CdAlSbS (R3m) by PET-OMat-S (machine-learned potential) -> bulk modulus 47 GPa
Mg2Hg3Te5 (I-4m2), +1.6% (001) biaxial strain by SevenNet-0 (machine-learned potential) -> strain energy Es 1.772 meV/atom, ⟨σ∥⟩ (tension positive) 0.482 GPa
Hf4TaSe5Te5 (P3m1) by r2SCAN+rVV10 -> mean density of states in a window of roughly ±0.4 eV centred on EF 0.280 states/eV per atom
Ge4SSe3 (Pm), -1% [010] uniaxial strain by r2SCAN+rVV10 -> largest Se–ligand distance in the first coordination shell 2.572 Å, average lateral strain 0.524 %
BaYBi (I4/mmm) by GGA-PBEsol -> volume 36.0 Å^3/atom
FeRhAu (P4/nmm) by LDA (VWN) -> mean density of states in a window of roughly ±0.2 eV centred on EF 1.034 states/eV per atom, spin polarization near the Fermi level -7.30 %, highest spin moment of any atom 2.679 μB
Sc4In3N7 (I4/mmm), at 6 GPa by mBEEF -> volume 11.7 Å^3/atom
ZrCrSb (Pnma) by GGA-PBEsol -> modulus of rigidity (Hill average) 53.68 GPa, Young's modulus (Voigt–Reuss–Hill average) 140.6 GPa, highest spin moment of any atom 2.493 μB, polycrystalline Poisson's ratio ν (Hill average) 0.310, aggregate compressional wave velocity VP 4.984 km s⁻¹, polycrystalline shear wave velocity 2.617 km s⁻¹
Ga2IBr (C2/m) by rev-vdW-DF2 (remark: doubtful) -> effective mass of electrons 0.11 mₑ
SrGa2O4 (Pnma) by GGA-PBEsol -> effective mass of electrons 0.27 mₑ
A15 Ta3Au (Pm-3n), -3% (111) biaxial strain, out-of-plane dimension fixed by GGA-PBEsol -> theoretical bandgap energy 0.00 eV [expt.: unstrained Ta3Au (A15, Pm-3n): band gap = 0 eV (a metal, no gap)]
TiFePb2O6 (Fm-3m) by HSEsol -> theoretical bandgap energy 0.00 eV
La2PdNiPb2 (P-6m2) by AM05 -> mean density of states in a window of roughly ±0.2 eV centred on EF 0.635 states/eV per atom
MnNi3S4 (P-43m), lattice fixed to that of ZnNi3S4 by HSE -> mean density of states in a window of roughly ±0.2 eV centred on EF 0.326 states/eV per atom
rock salt HgSe (Fm-3m), P = 3 GPa by rSCAN -> theoretical bandgap energy 0.00 eV [expt.: HgSe (F-43m) at ambient pressure: band gap = 0.0 eV (zero-gap material)]
Cs6TaNbS8 (P-43m) by r²SCAN -> enthalpy of formation -1.47 eV/atom
GdBi2O4Cl (P4/mmm), -3% (001) biaxial strain by GGA-PBEsol -> highest spin moment of any atom 6.804 μB, strain energy Es 23.73 meV/atom, ⟨σ∥⟩ (tension positive) -7.882 GPa
BaAu (Pnma), -0.75% uniaxial strain along [010] by LDA -> volume 30.7 Å^3/atom [expt.: unstrained BaAu (Pnma): volume = 32.83 Å³/atom (diffraction)]
In2Pb (Fm-3m) by r²SCAN -> enthalpy of formation 0.09 eV/atom
Hf8NiAu3 (P4/mmm), lattice fixed to that of Hf8NiCu3 by GGA-PBEsol -> mean density of states in a window of roughly ±0.4 eV centred on EF 0.501 states/eV per atom
CuMn2Co3O8 (R-3m) by PBE+U -> volume 10.3 Å^3/atom
Pt6Cu2Zn (Fmmm) by optB88-vdW -> volume 14.7 Å^3/atom
Hg4AgAl3 (P4/mmm) by r²SCAN -> mean density of states in a window of roughly ±0.2 eV centred on EF 0.361 states/eV per atom
NbSnS2Se2 (C2/m), +3% shear strain between [010] and [001] by HSE06+D3(BJ) -> theoretical bandgap energy 0.00 eV